Compound & Space group & System & Method & Remark & Result & experimental value \\
\hline
OsRb₂O₂F₄ & C2/m & +1.5% shear strain between [010] and [100] & PBEsol & - & energy difference ΔE with respect to the unstrained lattice 0.171 meV/atom; shearing stress (τ) 0.223 GPa & - \\
ZnRh₃ & P6₃/mmc & on the lattice of Cu3Zn & r²SCAN+SOC & - & N(E) within ~0.2 eV of EF 0.947 states/eV per atom & - \\
InCuSO & C2/m & - & AM05 & - & Debye characteristic temperature from elastic data 229.1 K & - \\
Al₃ScN₄ & P3m1 & +1% biaxial strain in the (0001) plane, other dimensions held & LDA & - & energy difference ΔE with respect to the unstrained lattice 3.008 meV/atom; average in-plane stress (σxx + σyy)/2 (tensile > 0) 4.409 GPa & - \\
Be2Ge2P3Sb & C2 & - & SCAN & - & formation energy -0.2 eV/atom & - \\
Zr2Rh2AsP & P-4m2 & - & PET-MAD-S 1.6 (machine-learned potential) & - & ΔE_mix vs. F4̄3m ZrRhAs and F4̄3m ZrRhP 4.728 meV/atom & - \\
Ca2SbI & R-3m & - & PBEsol & - & computed lowest direct band-gap energy E_dir 1.432 eV & - \\
ZnPdPtTi & I4̄m2 & on the lattice of ScPtPdZn & r2SCAN & - & average nearest-neighbour interatomic distance 2.761 Å; Ti-site bond length averaged over the 12 nearest neighbours 2.813 Å & - \\
Ag2Bi2O2SSe & P4mm & - & r²SCAN+D3(BJ) & - & hole effective mass (harmonic mean over directions) 0.468 mₑ & - \\
MoV₅ & C2/m & - & r2SCAN & - & lowest zone-center optical phonon frequency (negative if imaginary) 179.2 cm^-1 & - \\
V₅NbHf₂S₁₂ & P1 & - & HSE06 & - & V/N 20 Å³ per atom & - \\
AlInPSb & P2₁/m & - & LDA & - & computed band-gap energy 0.0 eV & - \\
GaSF & R3m & at 6 GPa & HSE12+SOC & - & computed band-gap energy 5.2 eV & - \\
ZnNiY₂ & P4/mmm & - & PBEsol & - & N(E) within ~0.2 eV of EF 0.606 states/eV per atom; mean Fermi speed 4.645 10⁵ m/s; Voigt–Reuss–Hill shear modulus 36.06 GPa; aggregate Young's modulus Y (VRH) 93.90 GPa; elastic modulus C11 130.8 GPa; elastic modulus C12 55.66 GPa & - \\
Mn₃BeS₄ & Cm & - & HSE06 & doubtful & hole effective mass (harmonic mean over directions) 1.315 mₑ & - \\
InCd₂LiSe₂S₂ & Fmm2 & - & rMS-RPBEl & - & hole effective mass (harmonic mean over directions) 0.460 mₑ & - \\
L21 InCu₂Sc & - & - & r2SCAN & - & length of lattice vector a 6.361 Å; crystal density 7.401 g/cm^3; average nearest-neighbour interatomic distance 2.755 Å; shortest In–neighbor distance in the first coordination shell 2.755 Å; largest In–ligand distance in the first coordination shell 2.755 Å & a = 6.362 Å (diffraction) \\
Al₄P₃As & R3m & -1.5% biaxial strain in the (0001) plane, other dimensions held & OFR2 & - & energy difference ΔE with respect to the unstrained lattice 6.737 meV/atom; average in-plane stress (σxx + σyy)/2 (tensile > 0) -3.344 GPa & - \\
Ag₂KCsO₄ & C2 & -2% biaxial strain in the (001) plane & PBEsol & - & lowest zone-center optical phonon frequency (negative if imaginary) 58.04 cm^-1; one-third of the trace of the high-frequency dielectric tensor 3.946; directionally averaged long-wavelength refractive index 1.987 & - \\
Hg₂Cd₂SeS₂Te & Pm & +1% uniaxial strain along [010] & SevenNet-l3i5 (machine-learned potential) & - & lowest zone-center optical phonon frequency (negative if imaginary) 18.49 cm^-1 & - \\
IrSbTe & Pmn2₁ & - & r2SCAN & - & maximum phonon frequency at Γ (simulation cell) 222.8 cm^-1 & - \\
tricopper silicide (Cu₃Si) & P6₃/mmc & - & r²SCAN-L & - & formation energy 0.0 eV/atom & Cu3Si (phase not stated): formation enthalpy = -0.0352 eV/atom \\
Ru₂HfSb & P4/mmm & - & PBEsol & - & lowest zone-center optical phonon frequency (negative if imaginary) 101.9 cm^-1; phonon contribution to the basal-plane electrical resistivity at 300 K 75.06 μΩ cm; phonon contribution to the c-axis resistivity at 300 K 23.93 μΩ cm; λep 0.411; mean free path of electrons at 300 K 4.985 nm & - \\
BiTl₃Te₄ & I4/mmm & - & PET-OMat-S (machine-learned potential) & - & formation energy -0.2 eV/atom & - \\
AlIn₃Sb₄ & Pm & - & HSE06 & - & computed lowest direct band-gap energy E_dir 0.695 eV & - \\
La2Ag4ZnIn3 & Amm2 & +6.75% shear strain between [100] and [010] & PBEsol & - & N(E) within ~0.2 eV of EF 0.655 states/eV per atom; energy difference ΔE with respect to the unstrained lattice 9.238 meV/atom; shearing stress (τ) 1.859 GPa & - \\
CuSr₂LiO₄ & P4/mmm & - & SevenNet-0 (machine-learned potential) & - & Voigt–Reuss–Hill shear modulus 44.98 GPa; aggregate Young's modulus Y (VRH) 115.1 GPa; elastic modulus C11 203.4 GPa; elastic modulus C12 52.01 GPa; elastic modulus C13 33.42 GPa; elastic modulus C33 151.2 GPa & - \\
PdKNaC₂ & P3m1 & - & LDA & - & formation energy 0.1 eV/atom & - \\
gadolinium orthovanadate (GdVO₄) & P4/nbm & - & HISS & - & net spin moment 1.2 Bohr magnetons per atom & - \\
ZnNi₂TiLa & I4̄m2 & - & r2SCAN & without LO-TO splitting & highest-frequency Γ mode without LO–TO splitting 220 cm^-1 & - \\
AuZr₂As₄ & P4̄m2 & on the lattice of Zr2CuAs4 & HSE06 & - & lowest zone-center optical phonon frequency (negative if imaginary) 61.53 cm^-1 & - \\
Zr3C2 & R-3m & - & HSE06 & - & computed band-gap energy 0.0 eV & - \\